PbCO₃ in Pmmn, at 8 GPa | HSE (remark: doubtful) | m_h* (harmonic average over directions) 2.194 m_e
Au₃NbSeTe₃ in R3m | r²SCAN (remark: without LO-TO splitting) | highest-frequency Γ mode without LO–TO splitting 270 cm^-1
MnFeCo₆ in I4/mmm | BEEF-vdW (remark: doubtful: it includes the strain energy of another functional's geometry) | ΔE relative to the Cmmm configuration -2.198 meV/atom
Ti₄Ru₃Al in Pmmm | r²SCAN | near-Fermi-level density of states (DOS, window half-width ≈ 0.2 eV) 0.435 states/eV per atom
VRuCoIn in P4mm | PET-OMat-S (machine-learned potential) | compression modulus 167 GPa
Mg₂ZrMnN₄ in P2/m, using the Mg₂ZrTiN₄ cell parameters | GGA-PBEsol | maximum atom-resolved spin moment 2.752 Bohr magnetons
Pd₂Cu₃In₂ in C2/m, using the Pd₂Au₃In₂ cell parameters | GGA-PBEsol | mean distance to the closest neighbouring atom 2.787 Å | average nearest-neighbor distance at the 12-coordinate Cu site 2.901 Å
Cd3Al2S5Se in R3 | r²SCAN | m_h* (harmonic average over directions) 1.327 m_e
Hf₃Mn₂Ag in P4/mmm, at 15 GPa | GGA-PBEsol | atomic volume 15 Å^3/atom
NpP in Fm3̄m | PBEsol+SOC | near-Fermi-level density of states (DOS, window half-width ≈ 0.2 eV) 2.659 states/eV per atom | maximum atom-resolved spin moment 2.852 Bohr magnetons | maximum on-site orbital magnetic moment (absolute value) 3.409 Bohr magnetons [lab value: ordered moment 2.2 μB (for Np)]
HfTa₂SiC₄ in P3m1 | LDA | near-Fermi-level density of states (DOS, window half-width ≈ 0.2 eV) 0.540 states/eV per atom
BaFeSeO6 in P312 | WC | calculated energy band gap 0.4 eV
Cd₇S₅Se₂ in C2/m | GGA-PBEsol | atomic volume 20 Å^3/atom
Mn₂CoSi₃ in Cmmm | GGA-PBEsol | net magnetization 0.0 μB/atom
RuGa₂ in Fddd, +1% biaxial strain parallel to (001) | HSE | length of lattice vector a 4.773 Å | b 8.254 Å | lattice constant c 8.627 Å | ρ 9.400 g cm⁻³ | mean distance to the closest neighbouring atom 2.550 Å | minimum first-shell distance around Ga 2.550 Å [lab value: RuGa2 (orthorhombic TiSi2 type, Fddd): a = 8.19, c = 8.712 Å (ceramic, powder XRD, on the paper's own axes)]
In6Rh2Pt in P-3m1 | SOGGA11 | near-Fermi-level density of states (DOS, window half-width ≈ 0.2 eV) 0.513 states/eV per atom
C22H18O2 in P-1, at 1 GPa | rVV10 | volume change -6.063 %
SnSi4O9 in C2 | BLYP (remark: doubtful) | electron band mass 1.58 m_e
Rb2TeO4 in I4/mmm | GGA-PBEsol | formation energy from the elements -1.4 eV per atom
FePt₂Ag in P4/mmm | GGA-PBEsol | ρ 15.80 g cm⁻³ | mean distance to the closest neighbouring atom 2.644 Å | length of lattice vector a 2.758 Å | lattice constant c 7.652 Å | average nearest-neighbor distance at the 12-coordinate Pt site 2.743 Å
HgZrF₆ in P3̄1c | GLLB-SC | electron band mass 1.10 m_e
Pd₃WSSe₄ in P3m1 | r²SCAN+rVV10 | atomic volume 20 Å^3/atom
Cu₄P₃S₄ in P1̄, -2.4% equibiaxial strain in (001), other strain components zero | r²SCAN | mean distance to the closest neighbouring atom 2.133 Å | minimum first-shell distance around Cu 2.174 Å | maximum first-shell Cu–neighbour separation r_max 2.892 Å
Ti₂MoSn in P4₂/mmc | GGA-PBEsol | atomic volume 17 Å^3/atom